Calculated properties

We ran r²SCAN on a neutral Br vacancy (site 3 of 3) in Sr4BiBr5 [C2/m] (30-atom cell) and found that its mean outward NN displacement Δr around the defect is -0.038 Å and its maximum atomic displacement in the host lattice is 0.081 Å.

When a neutral Ir vacancy (site 1 of 2) in Ir3CuAl4 [P4/mmm] (32-atom cell, from the pure elements) is calculated with PBEsol, the formation enthalpy is 1.8 eV.

When the (001) surface of La3IrPt [No. 12] (9.4 Å thick film) is calculated with r²SCAN+SOC, the density of states within about 0.2 eV of the Fermi energy is 0.734 states/eV per atom.

We ran PBEsol on Zr3MoZn2 [No. 65] and found that its enthalpy of formation is -0.2 eV/atom.

We ran OFR2 on the point defect Hg_{In} (site 3 of 4) in In4Ga3As7 [No. 8] (1 out of 12) and found that its calculated gap between the highest occupied and lowest unoccupied levels is 0.000 eV.

When NbMoWSe6 [No. 8] is calculated with r²SCAN+D3(BJ), the mean nearest-neighbour (NN) distance of molybdenum for a coordination number of 6 is 2.536 Å and the mean nearest-neighbour (NN) distance of tungsten for a coordination number of 6 is 2.532 Å.

We ran PBEsol on CaAg4Zn2 [No. 139] and found that its density of states within about 0.2 eV of the Fermi energy is 0.341 states/eV per atom.

We ran r²SCAN on a (010) film of SrWO4 (about 12 Å thick (on the ordered crystal's own axes), with Se for the outermost O) and found that its ionisation energy is 6.0 eV.

We ran r²SCAN+D3(BJ)-ATM on the (10-11) surface of CaMg6Zn6 [No. 191] (4.2 Å thick film) and found that its specific surface energy is 1.0 J m⁻².

When the (100) surface of YAgSe2 [P-421m] (13.2 Å film) is calculated with r²SCAN+rVV10, the conduction band minimum below the vacuum level is 4.4 eV.

We ran PBEsol on LiSb3O4Cl2 [No. 38] (remark: doubtful) and found that its average electron effective mass is 0.56 m0.

When Pt5Sn [No. 12] is calculated with HSE06, the density of states within about 0.4 eV of the Fermi energy is 0.573 states/eV per atom.

We ran OFR2 on the neutral point defect Ni_{Au} in La2Ni3AuAs4 [No. 115] (40-atom supercell, referenced to the pure elements) (remark: doubtful: it includes the strain energy of another functional's geometry) and found that its formation enthalpy is -0.7 eV.

When the neutral point defect C_{i} in Sc8CS4 [No. 166] (supercell size: 26 atoms) is calculated with r²SCAN, the density of states within about 0.4 eV of the Fermi energy is 0.470 states/eV per atom.

We ran PBEsol on the point defect F_{O} (site 1 of 3) in CsNbP2O8 [No. 12] (1 out of 24) and found that its net magnetic moment of the simulation cell (spin only) is 1 Bohr magnetons and its maximum local spin moment is 0.182 Bohr magnetons.

When Cu8In [No. 71] is calculated with PET-MAD-S 1.6 (machine-learned potential), the enthalpy of formation is 0.0 eV/atom.

When MgAcReO6 [P312] is calculated with r²SCAN, the direction-averaged hole mass mh (harmonic mean) is 2.082 m0.

When the point defect Au_{Pd} (13-fold site) in Zr3Pd2Zn [No. 99] (1 out of 8) is calculated with HSE06, the density of states within about 0.4 eV of the Fermi energy is 0.582 states/eV per atom.

When Ta6WMo5 [No. 71] is calculated with optB86b-vdW, the density of states within about 0.4 eV of the Fermi energy is 0.753 states/eV per atom.

When CsPrCdTe3 [No. 63] is calculated with PBEsol, the unit-cell parameter a is 4.557 Å, the lattice parameter b is 16.73 Å, the lattice parameter c is 11.84 Å, the density is 5.659 g cm⁻³, the mean NN distance is 3.030 Å and the mean shortest distance from Te to any other atom is 2.812 Å. In experiments on it, a = 4.594, b = 16.77, c = 12.023 Å (293 K, diffraction, on the paper's own axes) and the density is 5.515 g/cm³ (orthorhombic, calculated from X-ray cell).

We ran LDA on a (10-10) film of Mn2AlO6 (around 8 Å in thickness, indices relative to the ordered structure's axes) and found that its electron work function is 6.2 eV.

When Mg2Pd3Zn [No. 123] is calculated with PET-OMat-S (machine-learned potential), the B0 is 106 GPa.

We ran r²SCAN on the (010) surface of alpha-RhBi2 (13.6 Å thick film) and found that its mean NN distance is 2.671 Å, its vertical distance between the film's topmost and bottommost nuclei is 12.34 Å and its shortest interatomic distance d_min is 2.590 Å.

We ran HSE03 on the (110) surface of Y3Ag2In [No. 123] (10.2 Å thick film) and found that its density of states within about 0.2 eV of the Fermi energy is 0.721 states/eV per atom.